Calculations on scheelite-type AgTcO4 [I41/a] (+1% uniaxial strain along [001]) with r2SCAN meta-GGA yield a volume of 13.5 Å³/atom. In the lab, unstrained AgTcO4 (I41/a) shows a volume of 13.84 Å³/atom (100 K, diffraction).